Calculated properties

formula & space group & case & experiment & method & remark & atomic volume [Å³/atom] \\
\hline
ZrPtSe$_4$ (zirconium platinum selenide) & #10 & under 8 GPa pressure & - & r2SCAN+D3(BJ) & - & 20.2 \\
vacancy-ordered double perovskite cesium hexachlorostannate(IV) & #225 & biaxial ε$_∥$ = -0.75%, (001) plane & unstrained Cs2SnCl6 (Fm-3m): volume = 30.78 Å³/atom (diffraction) & PET-MAD-S 1.6 (machine-learned potential) & - & 31.6 \\
Pb$_2$HfTiO$_6$ (lead hafnium titanium oxide) & #107 & under 7.5 GPa pressure & - & PBEsol & - & 12.6 \\
Si$_5$C$_3$ & #6 & - & - & PET-MAD-S 1.6 (machine-learned potential) & - & 12.6 \\
hafnium oxysulfide & #115 & - & - & LDA & doubtful: it relaxed to a cell whose proportions differ from the given one's by over 8% & 17.5 \\
Ge3As4 & I-43d & -1.6% biaxial strain in the (001) plane & - & PBEsol & - & 22.0 \\
BC8 elemental tin & - & - & Sn (I41/amd): volume = 27.05 Å³/atom (diffraction) & PET-OMAD-S (machine-learned potential) & - & 31.3 \\
cobalt monoselenide & #194 & - & volume = 15.12 Å³/atom (diffraction) & PBEsol & - & 13.9 \\
orthorhombic Mo3ReS8 & Pmm2, no. 25 & +0.5% [001] uniaxial strain & - & GFN1-xTB (tight binding) & doubtful: it relaxed to a cell whose proportions differ from the given one's by over 8% & 17.8 \\
Rb2K3Cl5 & C2/m & +1% biaxial strain in the (001) plane & - & PBEsol & - & 27.6 \\
HfTaMoC3 & P-3m1 & P-3m1 order with 33% unlike pairs & - & PBEsol & - & 11.0 \\
SiGe7 & Cm & - & - & PET-OMAD-S (machine-learned potential) & - & 22.4 \\
VIr3 & Pm-3m & - & volume = 13.83 Å³/atom (diffraction) & MS2 & - & 13.6 \\
Mo2SSe2Te & P3m1 & P3m1 order with 31% unlike pairs & - & r2SCAN+D3(BJ) & - & 20.9 \\
La$_2$NiAlO$_6$ (lanthanum nickel aluminum oxide) & #123 & under 5 GPa pressure & - & PBE & - & 10.9 \\
SiSn & #51 & - & - & r2SCAN & - & 26.9 \\